DFT results

crystal; space group; case; expt.; functional; remark; result
BiAs7S12; Pm; -; -; r2SCAN+D3(BJ)+SOC; doubtful: it includes the strain energy of another functional's geometry; E_form -0.20 eV/atom
Nb₂CoNi₂Si₄ (niobium cobalt nickel silicide); P3m1; -; -; vdW-DF-cx; -; E_form -0.23 eV/atom
TlAg₂AuS₂ (thallium silver gold sulfide); C2/c; -; -; MS-B86bl; doubtful: it includes the strain energy of another functional's geometry; E_form -0.10 eV/atom
Au-Ni-In-Sn compound AuNi₂InSn₄; P3̄m1; -; -; MACE-MPA-0 (machine-learned potential); without LO-TO splitting; highest Γ-point phonon frequency 202 cm-1
MnGeSe₄; P2/m; ↑↓↑↓ spin stacking of (100) planes; -; r2SCAN+rVV10; -; "density of electronic states g(E) within roughly 0.4 eV on either side of the Fermi level 0.289 states/eV per atom; largest single-site spin moment (m_max) 3.166 μB"
C₂H₁₀BN; P2₁/c; -; -; HSE06+D3; -; "minimum first-shell distance around C 1.086 Å; maximum distance from C to its first-shell neighbors 1.090 Å"
Al₆Se₅S; P3m1; -; -; HLE17; -; m_h* (harmonic average over directions) 0.676 mₑ
Ir-Ni compound Ir₈Ni; I4/mmm; biaxially strained by +2% in the (110) plane; -; r²SCAN; doubtful: two programs disagree under PBEsol; "extinction coefficient at 589 nm 5.703; extinction coefficient at 193 nm 1.966"
Pt₂NiPdS₈ (platinum nickel palladium sulfide); P1̄; -; -; DFT-LDA; -; density of electronic states g(E) within roughly 0.4 eV on either side of the Fermi level 0.303 states/eV per atom
In₄Te₃ (indium telluride); Pnnm; -; volume 31.62 Å³/atom (diffraction); GGA-PBEsol; -; mean atomic volume 31.1 Å^3/atom
Cd₆BeS₃Te₄; R3m; -; -; PET-MAD-S 1.6 (machine-learned potential); -; lowest zone-centre optic mode frequency (negative when imaginary) 18.02 cm-1
SrHgS₂O₈; R3̄; -; -; DD-r2SCANH; -; computed electronic band gap 6.27 eV
W2ReTe4Se2; P3m1; -; -; MS-PBEl; doubtful; "spin polarization around the Fermi energy 2.99 %; largest single-site spin moment (m_max) 0.165 μB"
W₂ZrS₅Te; P3m1; -; -; r2SCAN+D3(BJ); -; "unit cell dimension a 3.352 Å; c-axis lattice parameter 18.89 Å; ρ 6.748 g/cm^3; average nearest-neighbor distance ⟨d_NN⟩ 2.498 Å"
Hg2Zn2SeTe3; P3m1; -; -; SevenNet-0+D3(BJ) (machine-learned potential); -; B_0 46 GPa
AsSb2S4; R-3m; -; -; TM; doubtful: it includes the strain energy of another functional's geometry; E_form -0.13 eV/atom
CO₂; C2/c; at 1.5 GPa; -; r²SCAN; -; electron effective mass 0.68 mₑ
LiCuHgSnTe₄; I4̄; -; -; SevenNet-0 (machine-learned potential); -; "arithmetic mean of the Voigt and Reuss shear moduli 8.49 GPa; Young's modulus (Voigt–Reuss–Hill average) 23.32 GPa; elastic stiffness coefficient c11 41.33 GPa; elastic stiffness coefficient c12 29.58 GPa; elastic stiffness coefficient c13 26.64 GPa; elastic stiffness coefficient c33 33.48 GPa"
Co-Fe-Ni compound Co₃FeNi₂; P3m1; -; -; MACE-MPA-0 (machine-learned potential); -; "arithmetic mean of the Voigt and Reuss shear moduli 66.98 GPa; Young's modulus (Voigt–Reuss–Hill average) 177.8 GPa; elastic stiffness coefficient c11 306.5 GPa; elastic stiffness coefficient c12 120.1 GPa; elastic stiffness coefficient c13 89.03 GPa; elastic stiffness coefficient c33 334.7 GPa"
CdZn₄Se₄Te; R3m; biaxially strained by +1% in the (0001) plane; -; PET-OMat-S (machine-learned potential); -; mean atomic volume 26.3 Å^3/atom
Nb₁₂WO₃₃ (niobium tungsten oxide); C2; biaxially strained by -0.5% in the (100) plane; -; GGA-PBEsol; -; "energy relative to the unstrained structure 0.729 meV atom⁻¹; half-trace of the in-plane stress tensor (compression negative) -1.272 GPa"
ScGe₃O₆H₃; R3m; at 3 GPa; -; PET-OMAD-S (machine-learned potential); -; mean atomic volume 12.2 Å^3/atom
Sn₂ZrS₆ (tin zirconium sulfide); -; nanosheet; -; HSEsol; -; VBM depth below vacuum 7.32 eV
CuBiO₂ (copper bismuth oxide); P6₃/mmc; -; -; MACE-MPA-0 (machine-learned potential); -; mean atomic volume 17.4 Å^3/atom
Sc₂HfNiCu₂Al₃; Amm2; -; -; PET-OMat-S (machine-learned potential); without LO-TO splitting; highest Γ-point phonon frequency 310 cm-1
Co-Pd compound CoPd₃; P4/nmm; -; CoPd3 (phase not stated): saturation moment per atom 0.85 μB (extrapolated to 0 K and infinite field, magnetic induction); r2SCAN+rVV10; -; magnetic moment 0.72 μ_B/atom
Pt-Al compound Pt₂Al₃; P3̄m1; ε = +2% along [112̄0], all other strain components zero; -; BLYP; -; computed electronic band gap 0.00 eV
Ir-Co compound IrCo₅; P6̄2m; -; -; optB88-vdW+SOC; -; magnetic moment 1.24 μ_B/atom
KCd2F5; Immm; -; -; GGA-PBEsol; -; computed electronic band gap 3.27 eV
Pb₃Hg₅S₈ (lead mercury sulfide); P3m1; -; -; GGA-PBEsol; -; E_form -0.21 eV/atom
Sc4PAsBi2; P2/m; -1% biaxial strain in the (010) plane; -; MACE-MPA-0 (machine-learned potential); -; mean atomic volume 22.8 Å^3/atom
NbCo3NiAg; R3m; at 6 GPa; -; OFR2; -; magnetic moment 0.49 μ_B/atom